Simulation summary

hexagonal LaNiZn (P-62m, No. 189) | DFT (LDA) | average volume per atom 18.5 A^3/atom
rutile NbO2, 6 GPa | AM05 | average volume per atom 11.4 A^3/atom; vs experiment: NbO2 (I41/a) at ambient pressure: volume 11.68 Å³/atom (diffraction)